formula, symmetry, functional, enthalpy of formation [eV atom⁻¹], observed
RbZn4P3, P4/mmm, r²SCAN+rVV10, -0.4, -
BaRh6Si4 (barium rhodium silicide), P-6m2, r²SCAN, -0.8, -
MgB4 (magnesium boride), Pnma, r²SCAN+rVV10, -0.2, formation enthalpy -73.67 kJ/mol (calorimetry)
La2Cu2Al, C2/c, r²SCAN, -0.3, -